mBJ run on CdSnO3 [C2/m] finished: theoretical band gap = 2.69 eV; vs expt.: CdSnO3 (perovskite): band gap 3.0 eV
LDA (VWN) run on tetragonal LuIn₂Al [No. 123], on the lattice of LuIn2Ga finished: theoretical band gap = 0.00 eV
HSE06 hybrid DFT run on β-GaSe [P63/mmc], -1.2% biaxial strain in the (0001) plane finished: theoretical band gap = 1.91 eV; vs expt.: unstrained GaSe (P63/mmc): band gap 2.0 eV
DFT-LDA run on rhombohedral ScCl₃ [No. 148] finished: theoretical band gap = 3.38 eV
rev-vdW-DF2 run on orthorhombic Nb₂O₅ [No. 59] finished: theoretical band gap = 2.18 eV; vs expt.: Nb2O5 (phase not stated): band gap 3.4 eV (n-type)
r2SCAN meta-GGA run on monoclinic ZrHf₂SiO₈ [No. 6] finished: theoretical band gap = 3.27 eV
r2SCAN meta-GGA run on ZrSi2O6 [C222] finished: theoretical band gap = 5.60 eV
HSE03 run on cuprite Cu₂O, +1.2% biaxial strain in the (001) plane finished: theoretical band gap = 1.77 eV; vs expt.: unstrained Cu2O (Pn-3m): band gap 2.17 eV (300 K, direct)